1. Cs2Cu2TiSe4 in P42/mcm, Mn substituting for Cu, 1 in 8: PBEsol a 5.787 Å, lattice parameter c 14.26 Å, average distance from the impurity site to the 4 nearest atoms 2.478 Å, ΔV$_{atom}$/V$_{atom}$ 0.540 %
2. hcp Ag in P6$_3$/mmc: PBE a 2.940 Å, lattice parameter c 4.781 Å, volumetric mass density 10.01 g/cm³, mean nearest-neighbour distance 2.932 Å, minimum nearest-neighbour distance 2.932 Å [measured: a = 2.93, c = 4.79 Å (diffraction); Ag (Fm-3m): density = 10.5 g/cm³ (bulk)]
3. FeNiCu in P3m1, Cr substituting for Fe, 1 in 9: PBEsol (remark: doubtful) a 2.481 Å, lattice parameter c 6.160 Å, average distance from the impurity site to the 12 nearest atoms 2.493 Å, ΔV$_{atom}$/V$_{atom}$ 0.033 %
4. trigonal GaSb in P3m1: r2SCAN a 4.323 Å, lattice parameter c 7.127 Å